First-principles data

TiBi (Pm-3m) was studied in HSE06 (remark: doubtful: it includes the strain energy of another functional's geometry), where its heat of formation equals 0.08 eV/atom. Within PBEsol, CsZnP (P-6m2) is found to have a hole effective mass (harmonic mean over directions) of 0.241 m0. Within r2SCAN, Cs2ThCl6 (Fm-3m) is found to have a volume per atom of 35.0 Å3/atom. Experiment gives Cs2ThCl6 (P-3m1) a volume of 33.68 Å³/atom (diffraction). PbGe3Si14C2 (Pm) (+1% (100) biaxial strain) was studied in N12, where its elastic strain energy equals 2.424 meV/atom and its average in-plane stress (tensile positive) equals 2.151 GPa. Zr3S2Se2Te2 (P3m1) (P3m1-type order, 18% pairs of dissimilar atoms) was studied in rev-vdW-DF2 (remark: doubtful: a label or description may not fit the structure that was computed), where its calculated energy band gap equals 0.00 eV. InGaAl4Sb4P2 (Cm) was studied in LDA, where its calculated energy band gap equals 0.15 eV. Within PBEsol, ScFe2Ga4 (I4/mmm) (P = 4 GPa) is found to have a calculated energy band gap of 0.00 eV. Ag2MnTeO6 (R3) was studied in mBEEF, where its strong-absorption edge at α = 10 × 10⁴ cm⁻¹ equals 2.009 eV, its reflectivity R(λ = 589 nm) equals 27.51 %, its refractive index at a wavelength of 589 nm equals 3.064, its k at 589 nm equals 0.625, its refractive index at a wavelength of 193 nm equals 1.626 and its k at 193 nm equals 0.829. CoAuCu2In8 (I4/mmm) was studied in PBEsol, where its wavenumber of the lowest-lying optical phonon at the Brillouin zone centre (negative if imaginary) equals 65.26 cm⁻¹. Cd2Mn2SSe3 (P1) (ε_[001] = +1.2%, uniaxial) was studied in GW (G₀W₀@r2SCAN), where its calculated energy band gap equals 2.23 eV. Within EAM (force field), CoCu3Pt4 (P4/mmm) is found to have a second-order elastic constant C44 of 85.47 GPa, a VRH Poisson's ratio of 0.374, a v_L (polycrystal) of 4.080 km/s, a polycrystalline shear wave velocity of 1.830 km/s and a Debye temperature from elastic constants of 262.6 K. Within PBEsol, MgNi2O4 (Fd-3m) is found to have a volume per atom of 9.8 Å3/atom. Hf2SnS2Se4 (P3m1) was studied in HSE06+D3, where its a equals 3.715 Å, its unit cell dimension c equals 18.75 Å, its crystal density equals 6.342 g/cc, its mean nearest-neighbour (NN) spacing equals 2.616 Å, its shortest bond length from Hf to its first coordination sphere equals 2.543 Å and its maximum distance from Hf to its first-shell neighbors equals 2.667 Å. Within HSE06, CsRbLi4As2 (Pmm2) is found to have a calculated energy band gap of 1.36 eV. Within PBEsol, FeNi2Co9N3 (P-3m1) is found to have a heat of formation of -0.04 eV/atom. Cd7ZnSeTe7 (R3m) was studied in LDA (remark: doubtful: the gap is so narrow that the bands may be inverted), where its conduction-band effective mass equals 0.04 m0. TaF4 (I4/mmm) was studied in HSE06, where its calculated energy band gap equals 0.00 eV. Ba2AgSbO6 (I4/m) was studied in BLYP+D3(BJ), where its conduction-band effective mass equals 2.48 m0. Within PBEsol, Zr2PtNi3In2 (P-4m2) is found to have a wavenumber of the lowest-lying optical phonon at the Brillouin zone centre (negative if imaginary) of 55.75 cm⁻¹. Ba3OS2 (P-3m1) (P3m1-type order, 17% pairs of dissimilar atoms) was studied in r2SCAN, where its heat of formation equals -2.48 eV/atom. Nb2VPt (P4_2/mmc) (non-spin-polarized) was studied in HSEsol, where its electronic density of states near the Fermi level (within about 0.4 eV) equals 0.827 states/eV per atom and its relative energy vs. FM start equals 242.1 meV per V atom. Within r2SCAN, RuCo3Ni3 (R3m) is found to have a magnetic moment per atom of 1.21 μB/atom. LuSb2O4Cl (P4/mmm) was studied in r2SCAN+SOC, where its conduction-band effective mass equals 0.27 m0. GeP (germanium phosphide) (P-3m1) was studied in rev-vdW-DF2, where its a equals 3.708 Å, its unit cell dimension c equals 6.850 Å, its crystal density equals 4.220 g/cc and its mean nearest-neighbour (NN) spacing equals 2.380 Å. As measured, GeP (tetragonal high-pressure phase (distorted NaCl), quenched, I4mm) has a density of 4.9 g/cm³ (X-ray density).